Calculated properties

Q: What does PET-OMat-S (machine-learned potential) give for B2 MgAg [Pm-3m]?
A: The aggregate compressional wave velocity V$_P$ is 4.105 km s⁻¹, the speed of sound (shear waves, polycrystal) is 2.182 km s⁻¹ and the Debye characteristic temperature from elastic data is 274.3 K.

Q: What does GW (G₀W₀@PBE) give for trigonal BiMgKH6 [P3m1]?
A: The computed band gap is 4.13 eV.

Q: What does BLYP give for BaSrO$_2$ [No. 166] (under biaxial strain of -2.4% in the (11$\bar{2}$0) plane)?
A: The computed E$_g$^dir is 2.549 eV.

Q: What does GGA-PBE give for Ir$_2$PtNiSi$_4$ [No. 6]?
A: The average volume per atom is 14.2 Å^3/atom.

Q: What does r2SCANh give for GeSi$_2$O$_6$ [No. 21]?
A: The computed band gap is 5.92 eV.

Q: What does r2SCAN meta-GGA give for Li$_2$CrO$_4$ [No. 63]?
A: The direction-averaged hole mass m$_h$ (harmonic mean) is 1.932 m_e.

Task: estimate the MACE-MPA-0 (machine-learned potential) result for CeNi$_2$Si$_2$ [No. 139].
Answer: average volume per atom 15.6 Å^3/atom
Experimentally, it has a volume of 15.49 Å³/atom (diffraction).

Q: What does GFN1-xTB (tight binding) give for beta-Ga$_2$O$_3$ [No. 12] (under biaxial strain of +2% in the (001) plane)?
A: The average volume per atom is 11.5 Å^3/atom.
Experimentally, unstrained Ga2O3 (C2/m) has a volume of 10.44 Å³/atom (273 K, diffraction).

Q: What does GFN1-xTB (tight binding) give for Ga$_4$P$_3$As [No. 38]?
A: The Debye characteristic temperature from elastic data is 345.9 K.

Q: What does RPBE give for BaPbTi$_2$O$_6$ [No. 123]?
A: The computed E$_g$^dir is 1.534 eV.

Q: What does MACE-MPA-0 (machine-learned potential) give for Li$_4$Mg [No. 12] (under biaxial strain of -1.5% in the (001) plane)?
A: The average volume per atom is 19.9 Å^3/atom.

Task: estimate the r2SCAN meta-GGA result for Cs2PbGeI6 [Fm-3m].
Answer: CBM effective mass 0.15 m_e